When Ag2CuPbTe4 [I-42m] is calculated with SevenNet-l3i5 (machine-learned potential), the bulk modulus B is 31 GPa. When Cl$_2$F$_2$PbRb$_2$ [I4/mmm] is calculated with DFT-PBEsol, the ΔE$_f$ is -2.12 eV/atom. We ran PET-OMAD-S (machine-learned potential) on TaPdRhAl [I4/mmm] and found that its ΔE$_f$ is -0.70 eV/atom. As measured, unstrained Cu2GeSe4Zn (I-42m) has a volume of 21.73 Å³/atom (diffraction). When stannite Cu$_2$GeSe$_4$Zn (-3.6% strain applied along the [100] axis) is calculated with DFT-PBEsol, the V/N is 21.2 Å^3/atom. In the lab, unstrained NZr (Fm-3m) shows a volume of 11.99 Å³/atom (diffraction). We ran DFT (LDA) on rock-salt NZr (biaxial ε$_∥$ = +1.5%, (111) plane) and found that its V/N is 11.8 Å^3/atom. When Cu2ZnSnSeTe3 [Cm] is calculated with DFT-r2SCAN, the ⟨d⟩ from the Cu site to its 4 NNs is 2.534 Å. We ran DFT-r2SCAN on CoMn$_2$Zn [P4mm] (biaxial ε$_∥$ = +1.5%, (100) plane) and found that its N(E) within ~0.2 eV of E$_F$ is 0.717 states/eV per atom, its average Fermi velocity is 2.757 10⁵ m/s, its spin polarization around the Fermi energy is -48.35 %, its highest spin moment of any atom is 4.005 μ_B, its strain energy E$_s$ is 2.451 meV atom⁻¹ and its mean in-plane stress σ$_∥$ (positive = tensile) is 1.868 GPa. When In3AsS2 [Immm] is calculated with SevenNet-0 (machine-learned potential) (remark: without LO-TO splitting), the highest-frequency Γ mode without LO–TO splitting is 201 1/cm.